A-site-ordered perovskite YCu3Mn4O12: theory against experiment

Net moment. Calculations give 0.5 μB/atom with DFT (r2SCAN) and 0.5 μB/atom with r2SCAN+U. Measurements give 0.47 μB (saturation moment per atom).

Volume. Calculations give 9.56 Å³/atom with r2SCAN+U and 9.46 Å³/atom with DFT (r2SCAN). Measurements give 9.54 Å³/atom (diffraction) and 9.63 Å³/atom (diffraction).